Simulation summary

PBEsol on HSE06 bands + spin-orbit coupling predicts that antifluorite sodium sulfide has an electron mobility (directional average, 300 K) of 83.62 cm²/Vs.
GW (G0W0 from PBE) predicts that α-germanium telluride in R3m, #160 has a calculated min. direct gap of 0.539 eV.
PBEsol gives chalcopyrite-type LiPN2 (at 5 GPa) an atomic volume of 9.0 Å³ per atom. Experiment gives LiPN2 (I-42d) at ambient pressure a volume of 9.31 Å³/atom (diffraction).
LDA predicts that B2 YZn has an atomic volume of 20.9 Å³ per atom. In experiments on it, the volume is 22.90 Å³/atom (diffraction).